With r2SCAN+D3(BJ), we obtain for Te2I (space group C2/m, No. 12) a volume of 39 A^3/atom. Experimentally, Te2I (Pnma) has a volume of 35.98 Å³/atom (diffraction). With r²SCAN, we obtain for ordered W1.5Mo0.5Si (space group Fmm2, No. 42) a volume of 14 A^3/atom. With HSE06, we obtain for the magnesium gold antimonide MgAuSb (space group F-43m, No. 216) (-1% isotropic strain within the (001) plane) a volume of 22 A^3/atom. Calculations on Mg6Te5Se (space group C2/m, No. 12) (-2.4% axial strain in the [010] direction) with WC yield a volume of 25 A^3/atom. Calculations on the Y-Pd compound Y8Pd (space group P-62m, No. 189) (-1.6% isotropic strain within the (0001) plane) with r²SCAN yield a volume of 30 A^3/atom. Calculations on FePd2Ag (space group P4/mmm) with r2SCAN+rVV10 (remark: doubtful: it relaxed to a cell whose proportions differ from the given one's by over 8%) yield a volume of 15 A^3/atom. Calculations on ReWCr10 (space group P-1) (+3% biaxial strain in the (001) plane) with r2SCAN+rVV10 yield a volume of 12 A^3/atom. Calculations on GaBN2 (space group P-6m2) (at 3 GPa) with PET-MAD-S 1.6+D3(BJ) (machine-learned potential) yield a volume of 11 A^3/atom. Calculations on the Mg-La-Au-Ag compound Mg4La2AuAg (space group Pm, No. 6) with PET-OMat-S (machine-learned potential) yield a volume of 25 A^3/atom. Calculations on the Au-Cu-Ag compound Au9CuAg2 (space group Cmmm, No. 65) (external pressure of 8 GPa) with PBEsol yield a volume of 16 A^3/atom. With PBEsol, we obtain for the barium bismuth tantalum oxide Ba2BiTaO6 (space group C2/m, No. 12) (+1.5% axial strain in the [001] direction) a volume of 16 A^3/atom. With HSE06, we obtain for the magnesium beryllium zinc selenide MgBeZn2Se4 (space group I-42m, No. 121) a volume of 22 A^3/atom. Calculations on Cu2SiSeS2 (space group Cc) with SOGGA yield a volume of 18 A^3/atom. With PBEsol, we obtain for the Rh-Cu-Al compound RhCu2Al3 (space group P-3m1, No. 164) a volume of 13 A^3/atom. With PBE0, we obtain for In3AlP2As2 (space group P3m1) a volume of 26 A^3/atom. Calculations on ordered Ba0.5Ca0.5Y2O4 (space group F-43m, No. 216) with MACE-MPA-0 (machine-learned potential) yield a volume of 17 A^3/atom. With PET-OMat-S (machine-learned potential), we obtain for TaIr5 (space group C2/m) a volume of 15 A^3/atom. Calculations on the Ni-Al compound NiAl3 (space group Pmmm, No. 47) with r²SCAN yield a volume of 14 A^3/atom. Calculations on the molybdenum chromium nitride Mo2CrN (space group P6_3/mmc, No. 194) with PET-OMat-S (machine-learned potential) yield a volume of 13 A^3/atom. With PET-OMat-S (machine-learned potential), we obtain for Cd4ZnHgSe5Te (space group Cm, No. 8) (+1.5% axial strain in the [001] direction) a volume of 30 A^3/atom. Calculations on the yttrium gold boride YAu3B2 (space group P6/mmm, No. 191) with vdW-DF2 yield a volume of 17 A^3/atom. With MACE-MPA-0 (machine-learned potential), we obtain for Fe7Co5PtNi (space group P4mm) (at 5 GPa) a volume of 12 A^3/atom. With PBEsol, we obtain for the potassium magnesium fluoride K3Mg2F7 (space group I4/mmm, No. 139) (-3% isotropic strain within the (001) plane) a volume of 13 A^3/atom. Calculations on the Pt-Li compound PtLi8 (space group I4/mmm, No. 139) (-2.4% isotropic strain within the (001) plane) with PET-OMAD-S (machine-learned potential) yield a volume of 16 A^3/atom.